{"formula": "CaGaAs", "sg": "Pnma", "case": "(001) surface", "xc": "DFT-r2SCAN", "surface energy per unit area [J m⁻²]": 0.7}
{"formula": "chalcopyrite magnesium germanium arsenide", "case": "(001) surface plane", "xc": "DFT-r2SCAN", "surface energy per unit area [J m⁻²]": 0.8}
{"formula": "Ruddlesden-Popper Mo2Sr3O7", "case": "j: 0.0, double counting: following, bands: r2scan, kelvin: 600", "xc": "r2SCAN+DMFT at 600 K with J = 0 eV, paramagnetic", "PM-state E_gap (DMFT) [eV]": 0.0, "DMFT mass enhancement 1/Z": 1.35, "DMFT Sommerfeld coefficient per mole of formula units [mJ/(mol K²)]": 25.3, "largest long-lived local moment along one axis in paramagnetic DMFT [μ_B]": 0.26, "largest unscreened (instantaneous) local moment along one axis within DMFT [μ_B]": 1.532}
{"formula": "ScCuSe2", "sg": "No. 12", "xc": "r2SCAN+rVV10", "Debye velocity vD [km s⁻¹]": 2.81, "fastest elastic wave speed in any crystal direction [km s⁻¹]": 5.01, "speed of the slowest acoustic mode in its slowest direction [km s⁻¹]": 2.12, "longitudinal acoustic impedance of the polycrystalline aggregate [MRayl]": 24.8, "Cahill–Watson–Pohl κL,min at T = 300 K [W/(m K)]": 0.67}
{"formula": "InAlBi2", "sg": "I-42d", "xc": "r2SCAN+rVV10", "bulk modulus B0 [GPa]": 42}
{"formula": "In4BaTe7", "sg": "No. 31", "xc": "G0W0@r2SCAN, before the exciton", "calculated G₀W₀ quasiparticle gap (excitonic effects neglected) [eV]": 2.27}
{"formula": "Y3Te2", "sg": "Pnma", "xc": "DFT-r2SCAN", "formation enthalpy [eV/atom]": -1.3}
{"formula": "FeRh3", "sg": "P-6m2", "xc": "DFT-r2SCAN", "total magnetic moment per atom [μ_B/atom]": 0.0}
{"formula": "Cr5SiB2", "sg": "No. 140", "xc": "DFT-r2SCAN", "G [GPa]": 160.5, "E [GPa]": 363}
{"formula": "LaAlSi2", "sg": "P-3m1", "xc": "DFT-r2SCAN", "formation enthalpy [eV/atom]": -0.6}
{"formula": "CuGaSeS", "sg": "I212121", "xc": "DFT-r2SCAN", "formation enthalpy [eV/atom]": -0.6}
{"formula": "YAP (yttrium orthoaluminate)", "xc": "DFT-r2SCAN", "formation enthalpy [eV/atom]": -3.6, "measured": "formation enthalpy = -1813.4 kJ/mol (perovskite, 298 K)"}
{"formula": "spinel nickel germanate", "case": "start: HSE06", "xc": "spin-polarised G0W0@HSE06 (with r2SCAN+U's spin-orbit coupling added)", "HSE06+G0W0 band gap with spin-orbit coupling [eV]": 4.78, "energy separation between spin-up and spin-down conduction band minima from one-shot GW on HSE06 with spin-orbit interaction [eV]": 0.00, "HSE06+G0W0+SOC energy of the lowest empty d level relative to the conduction band minimum [eV]": 0.90}
{"formula": "Cr2MoV8", "sg": "No. 12", "case": "(601) surface plane", "xc": "DFT-r2SCAN", "workfunction [eV]": 4.5}
{"formula": "ScSbTe", "sg": "No. 62", "xc": "r2SCAN+rVV10", "mean atomic volume [A^3/atom]": 25}
{"formula": "In3AsTe3", "sg": "Cm", "xc": "r2SCAN+rVV10", "bulk modulus B0 [GPa]": 33}
{"formula": "Ga2SiS", "sg": "No. 122", "xc": "r2SCAN+rVV10", "formation enthalpy [eV/atom]": -0.3}
{"formula": "Li2NiC2O6", "sg": "No. 14", "xc": "DFT-r2SCAN", "formation enthalpy [eV/atom]": -1.7}
{"formula": "Sc4SbS3", "sg": "No. 194", "xc": "DFT-r2SCAN", "mean atomic volume [A^3/atom]": 19}
{"formula": "ScHo3O6", "sg": "No. 148", "case": "(21-34) surface plane", "xc": "DFT-r2SCAN", "surface energy per unit area [J m⁻²]": 1.4}
{"formula": "ZnMg2O3", "sg": "No. 44", "xc": "DFT-HSE06", "calculated direct band gap [eV]": 4.13}
{"formula": "SrAl2S4 (strontium thioaluminate)", "sg": "No. 70", "xc": "DFT-r2SCAN", "volumetric mass density [g/cm³]": 2.72, "E_hull (compound itself excluded from the hull) [meV atom⁻¹]": -91, "cohesive energy Ec [eV/atom]": 4.67}
{"formula": "strontianite (SrCO3)", "sg": "Pnma", "case": "(101) surface", "xc": "DFT-r2SCAN", "surface energy per unit area [J m⁻²]": 0.5}
{"formula": "Al2SrAs2O7", "sg": "No. 148", "xc": "derived from diffusion Monte Carlo on cohesion (with LDA's fixed nodes) and from the RPA on formation and cohesion (on r2SCAN's orbitals)", "amount by which the random phase approximation underestimates the cohesive energy [eV/atom]": 0.26}
{"formula": "double perovskite barium manganese tungstate", "xc": "r2SCAN+U", "largest site-resolved magnetic moment [μ_B]": 4.24, "Js [T]": 0.00, "energetic preference for ferromagnetism over the lowest-lying alternative ordering [meV per magnetic atom]": -8, "measured": "ordered moment = 4.5 μB (for Mn, give or take 0.1, at 2 K, by neutron diffraction, on a powder)"}
{"formula": "MnGe (manganese monogermanide)", "sg": "No. 194", "xc": "DFT-r2SCAN", "mean atomic volume [A^3/atom]": 16}
{"formula": "ordered Mg0.5Cd0.5Se", "sg": "No. 115", "xc": "an optimally tuned hybrid (PBE-based, with a spin-orbit correction)", "excess of the minimum direct energy gap over Eg as predicted by the optimally tuned hybrid [eV]": 0.00}
{"formula": "PdSe (palladium(II) selenide)", "sg": "No. 84", "xc": "r2SCAN+rVV10", "formation enthalpy [eV/atom]": -0.4}
{"formula": "Cd2Li2O3", "sg": "No. 166", "xc": "DFT-r2SCAN", "mean atomic volume [A^3/atom]": 11}
{"formula": "cryolite-type ScNa3Cl6", "xc": "DFT-HSE06", "calculated bandgap [eV]": 5.6}
{"formula": "CuBSeS", "sg": "No. 24", "xc": "DFT-r2SCAN", "formation enthalpy [eV/atom]": -0.3}
{"formula": "Ti2YO5", "sg": "No. 31", "xc": "r2SCAN+U", "mean atomic volume [A^3/atom]": 13}